ScGaN2 (R-3m), on the lattice of InGaN2; PBE; mean nearest-neighbor separation 2.239 angstrom; average of the 6 shortest interatomic distances from the Sc site 2.274 angstrom
simple cubic bismuth; LDA; electronic density of states near the Fermi level (within about 0.2 eV) 0.533 states/eV per atom; average Fermi velocity 17.59 10⁵ m/s; polycrystalline shear modulus in the Voigt-Reuss-Hill approximation 19.93 GPa; aggregate Young's modulus Y (VRH) 53.59 GPa; single-crystal elastic constant C11 148.3 GPa; single-crystal elastic constant C12 12.14 GPa; vs experiment: Bi (R-3m): shear modulus = 12 GPa (static); Bi (rhomboedrisch, R-3m): Young's modulus = 33 GPa
stannite CuZn2GaS4, ε = +2% along [001], all other strain components zero; PBE+rVV10L; mh* (harmonic average over directions) 0.430 m₀
MgSc6HfO12 (C2), -1.5% biaxial (001) strain at constant perpendicular cell length; PW91; average electron effective mass 0.70 m₀
ruthenium; GFN1-xTB (tight binding); polycrystalline shear modulus in the Voigt-Reuss-Hill approximation 146.6 GPa; aggregate Young's modulus Y (VRH) 358.6 GPa; single-crystal elastic constant C11 411.6 GPa; single-crystal elastic constant C12 114.9 GPa; single-crystal elastic constant C13 106.6 GPa; single-crystal elastic constant C33 468.8 GPa; vs experiment: shear modulus = 172 GPa, Young's modulus = 417 GPa (cph), C11 = 576.3 GPa, C12 = 187.8 GPa (hcp, single crystal, 298 K, adiabatic), C13 = 168.2 GPa (hcp, single crystal, 298 K), C33 = 640.5 GPa
Li3Au (Fm-3m); MS2; electronic density of states near the Fermi level (within about 0.2 eV) 0.326 states/eV per atom; average Fermi velocity 7.289 10⁵ m/s
alumina (R-3), biaxially strained by -0.8% in the (0001) plane; PET-OMat-S+D3(BJ) (machine-learned potential); V/N 8.9 Å³ per atom; vs experiment: unstrained Al2O3 (R-3c): volume = 8.50 Å³/atom (diffraction)
ordered W0.5Mo0.5Te2 (P-6m2); GLLB-SC; theoretical smallest direct gap 1.227 eV